DFT results

formula; space group; system; functional; remark; result; experiment
monoclinic ordered CuBS0.5Te0.5Se; C2; -; DFT-r2SCAN; -; "⟨ε_∞⟩ 9.322; isotropically averaged refractive index n(λ → ∞) 3.053"; -
monoclinic Rb2ZrCl2Br4; C2/m; +1% uniaxial strain along [010]; DFT-r2SCAN; -; "⟨ε_∞⟩ 3.138; isotropically averaged refractive index n(λ → ∞) 1.771"; -
K2P2SO5; Imm2; -; DFT (LDA); -; "⟨ε_∞⟩ 2.162; isotropically averaged refractive index n(λ → ∞) 1.470"; -
orthorhombic ordered In0.25Al0.75P0.25As0.75; Pmm2; -1% uniaxial strain along [010]; DFT-PBEsol; doubtful; "⟨ε_∞⟩ 10.11; isotropically averaged refractive index n(λ → ∞) 3.180"; -
rhombohedral PbGe2Si3N8; R-3m; -; DFT-PBEsol; doubtful; "⟨ε_∞⟩ 7.039; mean κ_lat (T = 300 K) 18.61 W/(m K); lattice thermal conductivity perpendicular to the c axis at room temperature 17.55 W/(m K); κ_ph ∥ c at room temperature 20.75 W/(m K); lattice thermal conductivity (κ_xx + κ_yy + κ_zz)/3 at room temperature with one isotope per element 18.95 W/(m K); isotropically averaged refractive index n(λ → ∞) 2.653"; -
9R-zinc(II) sulfide; -; -; r2SCAN+D3(BJ)-ATM; -; "⟨ε_∞⟩ 5.400; isotropically averaged refractive index n(λ → ∞) 2.324; n_e − n_o 0.015"; "ZnS (phase not stated): electronic permittivity = 5; ZnS (sphalerite, F-43m): refractive index = 2.35 (at 589 nm); ZnS (wurtzite, P63mc): size of the birefringence = 0.02"
orthorhombic ordered Cd0.4Zn0.6Se0.8Te0.2; Imm2; on the lattice of Mg2Zn3Se4Te; DFT-PBEsol; doubtful; "⟨ε_∞⟩ 8.117; isotropically averaged refractive index n(λ → ∞) 2.849"; -
K2NiF4-type C2S; I4/mmm; -; PBEsol+D3(BJ); -; "⟨ε_∞⟩ 3.796; isotropically averaged refractive index n(λ → ∞) 1.948; n_e − n_o 0.006"; "Ca2SiO4 (larnite): refractive index = 1.715 (at 589 nm, single tabulated value); Ca2SiO4 (β, P21/c): size of the birefringence = 0.016"
monoclinic LaTe2 (lanthanum ditelluride); C2/m; -; DFT-PBEsol; doubtful; "⟨ε_∞⟩ 14.58; isotropically averaged refractive index n(λ → ∞) 3.819"; -
rhombohedral Mg3Y2O6; R3m; -; r2SCAN+D3(BJ)-ATM; -; "⟨ε_∞⟩ 3.317; isotropically averaged refractive index n(λ → ∞) 1.821; n_e − n_o -0.044"; -
orthorhombic Na2LiBrI2; Cmcm; -; DFT-PBEsol; -; "⟨ε_∞⟩ 3.535; isotropically averaged refractive index n(λ → ∞) 1.880"; -
hexagonal NaAlPH; P63mc; at 2.5 GPa; AK13; -; "⟨ε_∞⟩ 4.415; isotropically averaged refractive index n(λ → ∞) 2.101; n_e − n_o -0.419"; -
CsRb3C4N4; Fmm2; -; DFT-PBEsol; -; "⟨ε_∞⟩ 2.138; isotropically averaged refractive index n(λ → ∞) 1.462"; -
rhombohedral Lu2C3N6; R-3c; -; SG4; -; "⟨ε_∞⟩ 3.873; isotropically averaged refractive index n(λ → ∞) 1.968; n_e − n_o 0.603"; -
tetragonal Rb3TlCl4; I4/mmm; -3% biaxial strain in the (100) plane; DFT-r2SCAN; -; "⟨ε_∞⟩ 2.735; isotropically averaged refractive index n(λ → ∞) 1.654"; -
trigonal K3Lu3SeS5; P31m; -; DFT-PBEsol; -; "⟨ε_∞⟩ 5.183; isotropically averaged refractive index n(λ → ∞) 2.277; n_e − n_o -0.309"; -
tetragonal Cs2NaAlBrF5; I4mm; -; DFT-r2SCAN; -; "⟨ε_∞⟩ 2.270; isotropically averaged refractive index n(λ → ∞) 1.507; n_e − n_o -0.025"; -
monoclinic Tl2BaSn2Te4; C2/m; -3% uniaxial strain along [010]; DFT-PBEsol; doubtful; "⟨ε_∞⟩ 18.08; isotropically averaged refractive index n(λ → ∞) 4.252"; -
CaSnAs2; I-42d; -; DFT-r2SCAN; doubtful; "⟨ε_∞⟩ 9.201; isotropically averaged refractive index n(λ → ∞) 3.033"; -
Sr2Mg3O5; Immm; -0.8% uniaxial strain along [001]; AK13; -; "⟨ε_∞⟩ 3.197; isotropically averaged refractive index n(λ → ∞) 1.788"; -
Cd2PbS2Se; P1; -; DFT-PBEsol; doubtful; "⟨ε_∞⟩ 12.98; isotropically averaged refractive index n(λ → ∞) 3.603"; -
tetragonal KAg2PSe4; I-42m; -; DFT-PBEsol; doubtful; "⟨ε_∞⟩ 7.975; isotropically averaged refractive index n(λ → ∞) 2.824"; -
rhombohedral NaScPb2O6; R3; -; DFT-PBEsol; doubtful; "⟨ε_∞⟩ 6.369; isotropically averaged refractive index n(λ → ∞) 2.524"; -
LuTaO4; I41/a; on the lattice of LuVO4; r2SCAN+D3(BJ); -; "⟨ε_∞⟩ 4.447; isotropically averaged refractive index n(λ → ∞) 2.109; n_e − n_o -0.022"; unstrained LuTaO4 (M'-type fergusonite, P2/a, P2/c): electronic permittivity = 4.18 (ceramic, 300 K, infrared reflectivity fit)
monoclinic Cs2Rb2AuI2Cl; P2/m; -; DFT-PBEsol; -; "⟨ε_∞⟩ 3.029; isotropically averaged refractive index n(λ → ∞) 1.740"; -
orthorhombic ZnCd2S3; Cmc21; -; DFT-PBEsol; -; "⟨ε_∞⟩ 6.197; isotropically averaged refractive index n(λ → ∞) 2.489"; -
BaCaPdO4; P2/m; -; DFT (LDA); doubtful; "⟨ε_∞⟩ 4.984; isotropically averaged refractive index n(λ → ∞) 2.232"; -
orthorhombic CsRb2MgCl5; Immm; on the lattice of CsRb2MgBr5; DFT-PBEsol; -; "⟨ε_∞⟩ 2.408; isotropically averaged refractive index n(λ → ∞) 1.552"; -
trigonal Li2RhO2F; P-3m1; -; DFT (LDA); -; "⟨ε_∞⟩ 5.345; isotropically averaged refractive index n(λ → ∞) 2.312; n_e − n_o -0.777"; -
monoclinic Cs3RbHFBr2; Pm; -; DFT-PBEsol; -; "⟨ε_∞⟩ 2.762; isotropically averaged refractive index n(λ → ∞) 1.662"; -
SrPb5Te6; C2/m; at 1.5 GPa; DFT-PBEsol; doubtful; "⟨ε_∞⟩ 21.83; isotropically averaged refractive index n(λ → ∞) 4.672"; -
orthorhombic MgZnSiS4; Imma; -; DFT-PBEsol; doubtful; "⟨ε_∞⟩ 7.419; isotropically averaged refractive index n(λ → ∞) 2.724"; -